| formula | space group | case | method | remark | result | measured |
|---|---|---|---|---|---|---|
| GaAl₂As₃ | P3m1, no. 156 | neutral V_As center (next to 4 Al), 24-site supercell, all Δμ = 0 relative to the elemental phases | r2SCAN | - | formation energy 4.4 eV | - |
| behierite (BTaO₄) | - | Cd_B center, substituted fraction x = 1/6 | PBEsol | - | lattice constant a 6.275 Å; lattice constant c 5.642 Å; mean distance from the doped site to its 4 nearest neighbours 2.059 Å; change in volume per atom 4.369 % | - |
| MoReS₄ | Pm, no. 6 | - | PBE+D3(BJ) | - | density of states within about 0.2 eV of the Fermi level 0.467 states/eV per atom | - |
| 2H-GaAs(112̄0) | - | 8.0 Å thick film | vdW-DF-C09 | - | electron affinity 3.7 eV | GaAs (F-43m): electron affinity = 4.07 eV (p-type) |
| MgZn₄O₅ | R3m, no. 160 | neutral V_Zn center (site 1 of 4), simulation box of 30 atoms | SCAN | - | net spin moment of the cell 1.966 μB; largest spin moment on one atom 0.251 μB | - |
| W₂Mo₂SSe₇ | P3m1, no. 156 | neutral Se_W center (next to 6 Se), 36-site supercell, all Δμ = 0 relative to the elemental phases | PET-OMat-S+D3(BJ) (machine-learned potential) | - | formation energy 4.3 eV | - |
| TaSnS₂Se₂ | Pm, no. 6 | two-dimensional crystal, thickness 1 layer | LDA | doubtful | work function 5.6 eV | - |
| demicheleite-(Cl) (BiSCl) | Pnma, no. 62 | As_S center, substituted fraction x = 1/8 | MACE-MPA-0+D3(BJ) (machine-learned potential) | doubtful: it relaxed to a cell whose proportions differ from the given one's by over 8% | substitution energy 1.7 eV | - |
| MgSiO₃(100) | C2/m, no. 12 | 5.2 Å thick film | PBE+D3(BJ) | doubtful: it includes the strain energy of another functional's geometry | surface energy 1.3 J/m2 | - |
| Ga₂AlAsSb₂(010) | Imm2, no. 44 | 8.6 Å thick film | PET-OMat-S+D3(BJ) (machine-learned potential) | - | surface energy 0.7 J/m2 | - |
| Nb₃CP₂ | R32, no. 155 | Se_P center, substituted fraction x = 1/8 | PBE | doubtful | density of states within about 0.4 eV of the Fermi level 0.529 states/eV per atom | - |
| SnGeSi₆O₁₆ | C2/m, no. 12 | - | r2SCAN | - | density 5.022 g/cm³; mean distance to the nearest neighbour 1.788 Å; lattice constant a 11.99 Å; lattice constant b 5.560 Å; lattice constant c 8.531 Å; β of the conventional cell 134.3 ° | - |
| CaHf2O5 | Cmcm | H substituting for O (next to 2 Ca and 2 Hf), 1 in 20 | PBE | doubtful: it includes the strain energy of another functional's geometry | substitution energy 6.7 eV | - |
| PdPt₃Ge₂Si₂ | Pm, no. 6 | - | PBE | - | formation energy -0.5 eV/atom | - |
| TaNbC | P3m1, no. 156 | Cr_Nb center, substituted fraction x = 1/9 | r2SCAN | doubtful: it includes the strain energy of another functional's geometry | substitution energy 1.8 eV | - |
| Cd₄Mg₃ZnTe₈ | I4̄m2, no. 119 | - | PET-OMAD-S+D3(BJ) (machine-learned potential) | - | transverse speed of sound in a polycrystal 1.532 km/s; elastic Debye temperature 162.2 K | - |
| Al₄Hf₂C₅ | R3̄m, no. 166 | N_C center (next to 6 Hf), 6.67% N doping | PBEsol | - | density of states within about 0.4 eV of the Fermi level 0.129 states/eV per atom | - |
| Ca₂WMoO₈ | C2, no. 5 | N_O center (site 1 of 4), 6.25% N doping | PBE0@PBE | doubtful | calculated widest gap near the Fermi level 2.827 eV | - |
| K4PtNi | R-3m | (11-20) surface, 5.3 Å film | PBEsol | doubtful: the gap is so narrow that the bands may be crossed or inverted | calculated smallest direct gap 0.083 eV | - |
| Bi₂Sb₂S₃Se₃ | Cm, no. 8 | - | HSE06+D3(BJ) | - | calculated band gap 0.7 eV | - |
| MgO | - | thin film exposing the (001) face, approximately 8 Å thick, with S on the outermost O sites | LDA | - | mean distance to the nearest neighbour 2.116 Å; height between the outermost atoms 7.791 Å; distance from a replaced site to the nearest atom of the rest of the film 2.224 Å | - |
| PtS2 | P-3m1 | - | PBE+D3(BJ) | - | volume 17 Å³/atom | volume = 18.26 Å³/atom (diffraction) |
| IrCu₂Al₃ | Cmmm, no. 65 | neutral Cu_Al center (8-fold site), 24-site supercell, all Δμ = 0 relative to the elemental phases | LDA | doubtful: it includes the strain energy of another functional's geometry | formation energy 0.8 eV | - |
| Zr2Se3Te | Cm | sheet, 2 layers | PBE+D3(BJ) | - | mean distance to the nearest neighbour 2.715 Å; height between the outermost atoms 9.754 Å; mean spacing of the layers 6.263 Å | - |
| Hf₂CN | P4/mmm, no. 123 | - | LDA | - | density of states within about 0.4 eV of the Fermi level 0.218 states/eV per atom | - |
| Zn2SeS | Pmn21 | (100) surface, 5.8 Å film | PBE+U | - | electron affinity 3.4 eV | - |
| Al2PAs | Pmn21 | - | GFN1-xTB (tight binding) | - | volume 21 Å³/atom | - |
| Mg₂CdS₃ | Cmc2₁, no. 36 | - | PBEsol | - | mean electronic relative permittivity 4.665; long-wavelength refractive index (mean over directions) 2.160 | - |
| Si2N2O | Cmc21 | (010) surface, 5.5 Å film | LDA | - | mean distance to the nearest neighbour 1.628 Å; distance between the film's outermost nuclei 4.190 Å; shortest distance between two atoms 1.605 Å | - |
| SnGeSi₄(010) | Imm2, no. 44 | H-passivated thin film, t = 4.0 Å | PBEsol | - | electron affinity 3.3 eV | - |
| Cd₂PI | P3m1, no. 156 | neutral V_Cd center (4-fold site), simulation box of 36 atoms | PBEsol | - | largest shift of a host atom 0.294 Å | - |
| SnGeSi₂O₈ | P1̄, no. 2 | - | PBEsol | - | density 5.628 g/cm³; mean distance to the nearest neighbour 1.810 Å; lattice constant a 4.426 Å; lattice constant b 5.207 Å; lattice constant c 5.208 Å; mean distance from Ge to its 6 nearest neighbours 1.905 Å | - |